Simulation summary

Compound; Space group; Case; Method; Remark; Result; measured
TiRuAl; Amm2; -; rev-vdW-DF2; -; E_f -0.4 eV/atom; -
Mo2Co3Al; Cmmm; -; MACE-MPA-0 (machine-learned potential); -; bulk elastic modulus 228 GPa; -
Al4MgPd5; P4/mmm; biaxially strained by -1% in the (100) plane; SCAN; -; mean density of states in a window of roughly ±0.2 eV centred on EF 0.326 states/eV per atom; -
HfO9Sc2Sr3; P-3m1; -; SCAN+rVV10; -; mean density of states in a window of roughly ±0.4 eV centred on EF 0.713 states/eV per atom; -
manganese(II) sulfide; Fm-3m; -; r²SCAN+SOC; not the ground state; net magnetization 2.4 Bohr magnetons per atom; -
ScBi3Sb2Te9; P3m1; +1% uniaxial strain along [11-20], other dimensions held; rev-vdW-DF2; -; "E_strain 0.673 meV/atom; axial stress under uniaxial loading (tensile positive) 0.662 GPa"; -
β-tellurium trioxide; -; -1.6% uniaxial strain parallel to [0001]; HSE06; -; calculated electronic band gap 3.1 eV; unstrained TeO3 (VF3-type rhombohedral (phase I, beta-TeO3), R-3c): band gap 3.25 eV (powder)
SnPt4S3Se7; P3m1; -; M06-SX; -; calculated electronic band gap 0.7 eV; -
La4SSbSe2; Fmmm; -; r²SCAN; -; calculated electronic band gap 0.0 eV; -
Al2As2In2NP; Aem2; -; HSE06; -; calculated electronic band gap 0.6 eV; -
Al2N4SnZn; Pm; -; SOGGA11; -; lowest ω_opt(Γ) (< 0 if imaginary) 109.2 1/cm; -
Rb2SiH5F; I4mm; -; HSE06; -; E_f -0.7 eV/atom; -